Simulation summary

* Pt6TaMg (space group P4/mmm, tetragonal): SevenNet-0 (machine-learned potential) volume 15.8 Å^3/atom
* La8P4Se2S (space group C2/m, monoclinic), under uniaxial strain of -1.6% in the [010] direction: PBEsol volume 27.7 Å^3/atom
* C6H4Br2O2Te (space group Pc, monoclinic): HSE06+D3 volume 15.2 Å^3/atom
* CdPbF4 (space group P4/mmm, tetragonal), at p = 10 GPa: PBEsol volume 13.6 Å^3/atom
* Zn2PtGe (space group P63/mmc, hexagonal), biaxial ε_∥ = -3%, (0001) plane: PBEsol volume 15.0 Å^3/atom
* AlWO4 (space group Cmmm, orthorhombic), under uniaxial strain of +0.75% in the [010] direction: PET-OMAD-S (machine-learned potential) volume 10.0 Å^3/atom; vs measured: unstrained AlWO4 (C2/m): volume 9.78 Å³/atom (diffraction)
* YPd2Sb (space group P63/mmc): PET-OMat-S (machine-learned potential) volume 20.5 Å^3/atom
* Mo2Ca3O7 (space group I4/mmm, tetragonal): PBEsol volume 12.4 Å^3/atom
* Y4Sr3O9 (space group R3, rhombohedral): r2SCAN volume 16.2 Å^3/atom
* monoclinic BiSrO3, biaxial ε_∥ = -1.5%, (010) plane: r2SCAN volume 15.3 Å^3/atom; vs measured: unstrained BiSrO3 (P21/c): volume 15.38 Å³/atom (diffraction)
* C4H9N (space group P21/c, monoclinic): HSE06+D3 volume 7.7 Å^3/atom; vs measured: volume 8.26 Å³/atom (205 K, diffraction)
* Ca5P8 (space group C2/m, monoclinic), biaxial ε_∥ = +1%, (001) plane: SevenNet-0 (machine-learned potential) volume 22.9 Å^3/atom
* Sn2LaNaO6 (space group P4/mmm, tetragonal): r2SCAN volume 13.2 Å^3/atom
* Au2InSb (space group P4/mmm, tetragonal): optB88-vdW volume 24.0 Å^3/atom
* Cd4SiGe3N8 (space group P-4, tetragonal): PET-OMAD-S (machine-learned potential) volume 12.7 Å^3/atom
* Ag3GeF7 (space group R3m, rhombohedral), under uniaxial strain of +3% in the [11-20] direction: PBEsol volume 13.0 Å^3/atom
* Co2HfGe2 (space group I4/mmm): PBEsol volume 14.0 Å^3/atom
* GaAgTeS (space group I212121, orthorhombic): PBEsol volume 25.0 Å^3/atom
* Ta5CN4 (space group R-3m): LDA volume 10.5 Å^3/atom
* PbMoTiC (space group P63mc, hexagonal): HISS volume 15.2 Å^3/atom
* Sn2CaS3 (space group I4/mmm, tetragonal): PBEsol volume 23.4 Å^3/atom
* Zn4Cd2S5Te (space group P3, trigonal), biaxial ε_∥ = -1.5%, (0001) plane: r2SCAN volume 22.3 Å^3/atom
* Na2Se (space group Pn-3m): PET-OMAD-S (machine-learned potential) volume 40.4 Å^3/atom; vs measured: Na2Se (Fm-3m): volume 26.31 Å³/atom (diffraction)
* Pd2Pt5Hg (space group I4/mmm, tetragonal): MACE-MPA-0 (machine-learned potential) volume 16.1 Å^3/atom